When beta-SiC (+1% equibiaxial strain in (001), other strain components zero) is calculated with GFN1-xTB (tight binding), the energy relative to the unstrained cell is 3.258 meV/atom and the mean in-plane stress, positive in tension is 4.531 GPa.
When MnFePtPd (Cmmm) is calculated with WC, the density of states within about 0.2 eV of the Fermi level is 0.989 states/eV per atom, the spin polarisation near the Fermi level is -38.48 % and the largest spin moment on one atom is 3.482 μB.
When Ni is calculated with PBE, the bulk modulus is 195 GPa. As measured, it has a bulk modulus of 188 GPa (fcc, 0 K).
We ran PBEsol on a sheet of WMoS4 (+0.75% uniaxial strain along a shortest lattice vector) and found that its electron affinity is 4.09 eV.
When matlockite-type SrFCl (uniaxial [100] strain of +3%) is calculated with LDA, the mean electron effective mass is 0.55 electron masses.
When In4AlP4Sb (Cm) is calculated with PBE (remark: doubtful: the gap is so narrow that the bands may be crossed or inverted), the computed smallest direct gap is 0.032 eV.
When Rb2CuSbCl6 (P-3m1) is calculated with PBEsol, the computed smallest direct gap is 1.832 eV.
When K3SbCl6 (Fm-3m) is calculated with r2SCAN, the lattice constant a is 11.11 Å, the density is 2.190 g/cm³ and the mean distance to the nearest neighbour is 2.920 Å.
We ran PBEsol on Ta3Ir2Co6Al (Cm) (pressure: 12 GPa) and found that its computed band gap is 0.00 eV.
We ran PBEsol on Mg2NCl (R-3m) (under +3% shear between [11-20] and [1-100]) and found that its energy relative to the unstrained cell is 3.362 meV/atom and its shear stress is 2.576 GPa.
When HfRuVN3 (I4mm) is calculated with PBEsol, the formation energy is -0.87 eV per atom.
We ran PBEsol on cubic perovskite CaSnO3 and found that its computed band gap is 1.03 eV. In experiments on CaSnO3 (perovskite, Pnma), the optical gap is 4.44 eV.
When Ga5AlN6 (P3m1) (+1% uniaxial strain along [11-20]) is calculated with PBEsol, the mean transverse strain is -0.248 %.
When PbTe (P6_3/mmc) is calculated with WC (remark: doubtful: it includes the strain energy of another functional's geometry), the energy relative to the rocksalt structure is 42.09 meV/atom.
When NaSnSb (P4/nmm) is calculated with PBE (remark: doubtful), the lowest optical phonon at the zone centre (negative if imaginary) is 23.39 cm⁻¹.
When LiInSnO4 (Pmc21) is calculated with r2SCAN, the formation energy is -1.94 eV per atom.
When MoGeSi (I4mm) is calculated with PBE, the computed band gap is 0.00 eV.
We ran PBE on MgPb4SSe4 (I4mm) ((110) in-plane biaxial strain of +0.8%) and found that its volume is 28.5 Å³ per atom.
When delafossite CuYO2 (R-3m) is calculated with PBEsol (remark: without LO-TO splitting), the highest zone-center phonon frequency is 674 cm⁻¹.
When Hf3SnO8 (C222) is calculated with LAK, the mean electron effective mass is 0.65 electron masses.
When Ni2Cu3Al5 (P4/mmm) (under +3% shear between [001] and [100]) is calculated with EAM (force field), the shear stress is 1.599 GPa.
When MgHfTiO5 (Amm2) is calculated with SevenNet-0 (machine-learned potential), the lowest optical phonon at the zone centre (negative if imaginary) is 72.92 cm⁻¹.
When LiGaC (P6_3/mmc) is calculated with PBE+D3(BJ), the mean electron effective mass is 0.27 electron masses.
When SnPbSi2Ge4 (I-4) (+2% biaxial strain in the (001) plane, other dimensions held) is calculated with PBEsol, the energy relative to the unstrained cell is 8.212 meV/atom and the mean in-plane stress, positive in tension is 2.527 GPa.
We ran MACE-MPA-0 (machine-learned potential) on Li6CdIn5 (P3m1) and found that its volume is 19.9 Å³ per atom.
We ran r2SCAN on Na2PtO2 (Immm) and found that its volume is 13.5 Å³ per atom. Experiment gives it a volume of 13.71 Å³/atom (diffraction).
We ran PBEsol on ordered Mg0.25Cd0.5Zn0.25O (Pm) (+1.6% equibiaxial strain in (100), other strain components zero) and found that its mean distance to the nearest neighbour is 2.046 Å, its shortest distance from Cd to its first shell of neighbours is 2.205 Å and its longest distance from Cd to its first shell of neighbours is 2.261 Å.
When Cr23C6-type Mo2Co21B6 is calculated with PBE, the lattice constant a is 10.44 Å. As measured, it has a = 10.505 Å (Cr23C6 type (tau)).
When Hf2Au3Al3 (Amm2) is calculated with SevenNet-0 (machine-learned potential), the formation energy is -0.50 eV per atom.
We ran PET-OMat-S (machine-learned potential) on ordered Ta0.2Nb0.8C (R-3m) and found that its bulk modulus is 290 GPa.
We ran PBE on Fe2CoNiB2 (Fmm2) and found that its density of states within about 0.2 eV of the Fermi level is 0.982 states/eV per atom, its spin polarisation near the Fermi level is -24.70 % and its largest spin moment on one atom is 1.608 μB.
We ran PBE+D3(BJ) on ordered In0.75Ga0.25S (P3m1) and found that its formation energy is -0.60 eV per atom.